DFT results

Crystal	Symmetry	Case	Functional	Remark	Result	experiment
VHf2NbC4	Pmmm	-	DFT (r2SCAN)	-	density of states within about 0.2 eV of the Fermi energy 0.373 states/eV per atom	-
vanadium selenide (VSe)	P63/mmc, no. 194	-	BLYP	not the ground state	density of states within about 0.2 eV of the Fermi energy 0.636 states/eV per atom; ⟨vF⟩ 2.072 10⁵ m/s; spin polarization P close to the Fermi level 50.16 %; maximum atom-resolved spin moment 2.749 μB	-
Ba2N2Br	C2/c	-2.4% uniaxial strain along [100]	DFT (r2SCAN)	-	density of states within about 0.2 eV of the Fermi energy 0.447 states/eV per atom; strain energy 2.039 meV/atom; σ (uniaxial, tension positive) -1.082 GPa	-
intermetallic RhPdCu6	P4/mmm, no. 123	same cell size and shape as RhNiCu6	DFT (r2SCAN)	doubtful	density of states within about 0.2 eV of the Fermi energy 0.618 states/eV per atom	-
copper manganese arsenide (CuMnAs)	P4/nmm, no. 129	-	HSE12	not the ground state; doubtful: it relaxed to a cell whose proportions differ from the given one's by over 8%	density of states within about 0.2 eV of the Fermi energy 0.105 states/eV per atom; spin polarization P close to the Fermi level 13.78 %; maximum atom-resolved spin moment 4.608 μB	CuMnAs (tetragonal Cu2Sb type, P4/nmm): ordered moment = 3.6 μB (film, for Mn, 300 K, neutron diffraction)
intermetallic Ta2CrCo	Fm-3m, no. 225	-	DFT (r2SCAN)	-	density of states within about 0.2 eV of the Fermi energy 0.520 states/eV per atom; ⟨vF⟩ 3.522 10⁵ m/s; spin polarization P close to the Fermi level 66.02 %; maximum atom-resolved spin moment 1.395 μB	-
tantalum tungsten germanide (Ta2WGe6)	C222, no. 21	-	WC	-	density of states within about 0.2 eV of the Fermi energy 0.291 states/eV per atom	-
intermetallic TiPd2	I4/mmm, no. 139	-	N12	-	density of states within about 0.2 eV of the Fermi energy 0.708 states/eV per atom; ⟨vF⟩ 3.095 10⁵ m/s	-
hafnium niobium vanadium nitride (Hf2NbVN2)	Pm, no. 6	-	DFT (r2SCAN)	-	density of states within about 0.2 eV of the Fermi energy 0.353 states/eV per atom; unscreened plasma energy averaged over polarisation directions 2.539 eV; bulk resistivity × MFP, directional mean 28.42 10⁻¹⁶ Ω m²	-
magnesium yttrium carbide (MgY3C)	Pm-3m, no. 221	-	DFT (PBEsol)	-	density of states within about 0.2 eV of the Fermi energy 1.387 states/eV per atom	-
MgIrZn2	I-4m2	-	hybrid DFT (HSE06)	-	density of states within about 0.2 eV of the Fermi energy 0.281 states/eV per atom; ⟨vF⟩ 7.872 10⁵ m/s	-
gallium oxide (GaO)	P63mc, no. 186	-	DFT (PBEsol)	-	density of states within about 0.2 eV of the Fermi energy 0.356 states/eV per atom; ⟨vF⟩ 5.348 10⁵ m/s; structural energy difference relative to the Immm form 512.2 meV/atom	-
intermetallic LaAg4	I4/mmm, no. 139	-	HSE12	-	density of states within about 0.2 eV of the Fermi energy 0.380 states/eV per atom	-
TiRu4Pt	F-43m	-	r2SCAN+rVV10	-	density of states within about 0.2 eV of the Fermi energy 1.567 states/eV per atom	-
barium rhodium boride (BaRh3B2)	P6/mmm, no. 191	(0001) biaxial strain, ε = -1%	DFT (r2SCAN)	-	density of states within about 0.2 eV of the Fermi energy 0.312 states/eV per atom; strain energy 3.586 meV/atom; average in-plane stress (σxx + σyy)/2 (tensile > 0) -4.091 GPa	-
intermetallic Cu3Ni	Pm-3m, no. 221	-	DFT (LDA)	-	density of states within about 0.2 eV of the Fermi energy 0.528 states/eV per atom; ⟨vF⟩ 4.511 10⁵ m/s	-
Au3Zn2Al	Cmmm	at 10 GPa	TASK	-	density of states within about 0.2 eV of the Fermi energy 0.197 states/eV per atom	-
La4AsPI4	C2/m, no. 12	-	rVV10	-	density of states within about 0.2 eV of the Fermi energy 0.389 states/eV per atom	-
SrLaGa2	Amm2	-	optB88-vdW	-	density of states within about 0.2 eV of the Fermi energy 0.994 states/eV per atom; ⟨vF⟩ 2.320 10⁵ m/s	-
Hf3TiC2N2	Pmm2	-	DFT (PBEsol)	-	density of states within about 0.2 eV of the Fermi energy 0.222 states/eV per atom; Voigt–Reuss–Hill shear modulus 195.1 GPa; VRH-averaged elastic modulus E 469.1 GPa; ν_VRH 0.202; aggregate compressional wave velocity VP 6.707 km/s; transverse acoustic velocity vT in polycrystalline form 4.098 km/s	-
cubic CsHgCl3	Pm-3m	-	PBEsol+SOC	-	density of states within about 0.2 eV of the Fermi energy 0.136 states/eV per atom	-
SrSi2	R-3m	-	OFR2	-	density of states within about 0.2 eV of the Fermi energy 0.170 states/eV per atom; structural energy difference relative to the I41/amd form 13.54 meV/atom	-
intermetallic MoPt2Au2	P-3m1, no. 164	+1% strain applied along the [1-100] axis	optB86b-vdW	-	density of states within about 0.2 eV of the Fermi energy 0.875 states/eV per atom	-
scandium iridium silicide (ScIrSi3)	I4mm, no. 107	same cell size and shape as YIrSi3	optB86b-vdW+U	-	density of states within about 0.2 eV of the Fermi energy 0.319 states/eV per atom	-